Crystal	Space group	System	Method	Result	experiment
Hf2CoN	Cmcm	-	r2SCAN	lowest optical phonon frequency at Γ (imaginary shown as negative) 28.83 1/cm	-
Mg2Zn2S3Te	P3m1	-	r2SCAN	lowest optical phonon frequency at Γ (imaginary shown as negative) 40.15 1/cm; Tr(κL)/3 at 300 K 6.233 W/mK; phonon thermal conductivity κph in the plane normal to c at 300 K 7.313 W/mK; c-axis lattice thermal conductivity at 300 K 4.073 W/mK; orientation-averaged phonon thermal conductivity at 300 K for isotopically pure material 6.439 W/mK	-
YbIn2Sb2	P-3m1	-	r2SCAN	lowest optical phonon frequency at Γ (imaginary shown as negative) 22.87 1/cm	-
TaAgAl	Imma	-	PET-OMat-S (machine-learned potential)	lowest optical phonon frequency at Γ (imaginary shown as negative) 34.95 1/cm	-
Sn3PO4F3	R3	-	r2SCAN	lowest optical phonon frequency at Γ (imaginary shown as negative) 61.19 1/cm; mean clamped-ion dielectric constant 3.372; long-wavelength index of refraction (isotropic average) 1.836; linear birefringence (e-ray index minus o-ray index) -0.005	size of the birefringence = 0.027 (at 546 nm, polarizing microscope with Berek compensator)
CGe13	I-4m2	-	PET-OMat-S (machine-learned potential)	lowest optical phonon frequency at Γ (imaginary shown as negative) 47.86 1/cm; Tr(κL)/3 at 300 K 14.51 W/mK; phonon thermal conductivity κph in the plane normal to c at 300 K 16.75 W/mK; orientation-averaged phonon thermal conductivity at 300 K for isotopically pure material 15.53 W/mK	-
wurtzite-derived Zn2PN3	-	+2% strain along [100], no Poisson relaxation	r2SCAN	lowest optical phonon frequency at Γ (imaginary shown as negative) 128.5 1/cm; mean clamped-ion dielectric constant 5.052; long-wavelength index of refraction (isotropic average) 2.248	-
BeAl2Te3Se	P1	+3% strain along [100], no Poisson relaxation	PBEsol	lowest optical phonon frequency at Γ (imaginary shown as negative) 72.44 1/cm; mean clamped-ion dielectric constant 7.841; long-wavelength index of refraction (isotropic average) 2.800	-
stannite-type Cu2HgGeTe4	-	-	LDA	lowest optical phonon frequency at Γ (imaginary shown as negative) 38.99 1/cm	-
AgCd2InO4	I-42m	on the lattice of AgZn2InO4	PBEsol	lowest optical phonon frequency at Γ (imaginary shown as negative) -91.90 1/cm	-
Rb2TiCl6	P-3m1	-	r2SCAN	lowest optical phonon frequency at Γ (imaginary shown as negative) 50.39 1/cm; mean clamped-ion dielectric constant 3.213; long-wavelength index of refraction (isotropic average) 1.792; linear birefringence (e-ray index minus o-ray index) -0.014	-
ordered In2S0.5Se0.5	C2/m	+1% biaxial strain parallel to (001)	r2SCAN	lowest optical phonon frequency at Γ (imaginary shown as negative) 38.48 1/cm	-
Mn2CoZn	P4mm	-	HSE06	lowest optical phonon frequency at Γ (imaginary shown as negative) 145.1 1/cm	-
HgGaBr4	P-1	at the lattice parameters of HgGaCl4	rVV10	lowest optical phonon frequency at Γ (imaginary shown as negative) 25.23 1/cm	-
HgGa4Sb4Te	R3m	-	PBEsol	lowest optical phonon frequency at Γ (imaginary shown as negative) 20.86 1/cm	-
ordered MgS0.5Te0.5	P3m1	uniaxially strained by -3% along [0001]	r2SCAN	lowest optical phonon frequency at Γ (imaginary shown as negative) 32.50 1/cm	-
Pb2SrS3	P-3m1	-	PBEsol	lowest optical phonon frequency at Γ (imaginary shown as negative) 45.93 1/cm	-
HfRh2Zn	Fm-3m	-	HSE06	lowest optical phonon frequency at Γ (imaginary shown as negative) 168.1 1/cm	-
AlBNP	Pmc21	-	PBEsol	lowest optical phonon frequency at Γ (imaginary shown as negative) 159.0 1/cm; Tr(κL)/3 at 300 K 60.93 W/mK; orientation-averaged phonon thermal conductivity at 300 K for isotopically pure material 61.61 W/mK	-
ditungsten nitride	P63/mmc	-	optB88-vdW	lowest optical phonon frequency at Γ (imaginary shown as negative) 38.46 1/cm	-
cadmium thioaluminate	P-42m	at the lattice parameters of MgAl2S4	PBEsol	lowest optical phonon frequency at Γ (imaginary shown as negative) 81.57 1/cm	-
MnCo	Pm-3m	+2.4% biaxial strain parallel to (110)	PBEsol	lowest optical phonon frequency at Γ (imaginary shown as negative) 241.1 1/cm	-
Y6SnSiC2	Fm-3m	-	PBEsol	lowest optical phonon frequency at Γ (imaginary shown as negative) 48.94 1/cm	-
Sc4Sb3S	Cmmm	-	HSE06	lowest optical phonon frequency at Γ (imaginary shown as negative) 75.28 1/cm	-